PbSb2O6-type CaSb2O6 (space group P-31m), [1-100] axis strained uniaxially by +1.5% / SevenNet-0 (machine-learned potential) / energy relative to the unstrained cell 1.528 meV/atom / uniaxial stress, positive in tension 2.372 GPa
Bi2CuLiS6 (space group R3), (0001)-plane biaxial strain: -1.2% / DFT (PBE) / density of states within about 0.2 eV of the Fermi level 0.830 states/eV per atom / energy relative to the unstrained cell 1.147 meV/atom / mean in-plane stress, positive in tension -0.711 GPa
PbMgPt4 (space group P-6m2), at 10 GPa / DFT (PBEsol) / density of states within about 0.2 eV of the Fermi level 0.356 states/eV per atom
Cu3Ba2LuO6 (space group P4/mmm) / r2SCAN+SOC / theoretical band gap 0.00 eV
Cd3Mg5S8 (space group P-4) / DFT (PBEsol) / electron effective mass 0.22 electron masses
GeTi2O6 (space group C2) / MACE-MPA-0 (machine-learned potential) / bulk modulus 19 GPa
AlGa3As3Sb (space group P3m1) / GFN1-xTB (tight binding) (remark: without LO-TO splitting) / highest zone-center phonon 370 cm⁻¹
Nb3Ta3C2N4 (space group P-3m1) / DFT-LDA / density of states within about 0.4 eV of the Fermi level 0.410 states/eV per atom
Pb8Se7Te (space group C2/m), +1% biaxial strain in the (100) plane / r2SCAN meta-GGA / volume 30.4 Å³ per atom
Ru2TiTa (space group P4/mmm), (100)-plane biaxial strain: +3%, cell clamped out of plane / DFT (PBE) / theoretical band gap 0.00 eV
Al3Sb2As (space group P3m1) / DFT-LDA / hole mass (harmonic mean over directions) 0.199 m_e / shear modulus (Hill average) 34.89 GPa / Young's modulus (Hill average) 87.87 GPa / elastic constant C11 112.7 GPa / elastic constant C12 37.28 GPa
Pd5CoFe2 (space group P4/mmm), (100)-plane biaxial strain: -1.5% / BLYP / magnetic moment 1.20 μB per atom
dolomite-type MgCdC2O6 (space group R-3) / DFT (PBE) / static dielectric constant 8.3
HfGeSi4N8 (space group Pm) / DFT (PBE) / lowest optical phonon at the zone centre (negative if imaginary) 73.80 cm⁻¹ / mean electronic relative permittivity 4.957 / long-wavelength refractive index (mean over directions) 2.226
SnCdCu2O4 (space group P4mm) / rev-vdW-DF2 / formation energy -0.79 eV per atom
AlInPAs (space group P3m1), [11-20] axis strained uniaxially by +1.5% / GW (G0W0@PBE) / theoretical band gap 1.03 eV
Ti2NbHfO8 (space group Cmmm) / SevenNet-l3i5 (machine-learned potential) / volume 11.6 Å³ per atom
W2ZnCdO8 (space group P2) / mBJ / electron effective mass 2.86 electron masses
SnTiBa2O6 (space group Fm-3m), at 6 GPa / DFT (PBEsol) (remark: without LO-TO splitting) / highest zone-center phonon 789 cm⁻¹
SnGeSb4S8 (space group P1) / HSE06@PBE / theoretical band gap 1.82 eV
ScTaB2 (space group Pmn21) / DFT (PBEsol) / theoretical band gap 0.00 eV
Ti3Sb (space group Pm-3n) / DFT (PBE) / volume 17.8 Å³ per atom; vs experiment: volume = 17.76 Å³/atom (diffraction)
SnInAg2 (space group P4/mmm), (001)-plane biaxial strain: +1% / DFT (PBEsol) (remark: doubtful) / energy relative to the unstrained cell 1.761 meV/atom
scheelite-type TcTlO4 / SevenNet-0 (machine-learned potential) / formation energy -1.39 eV per atom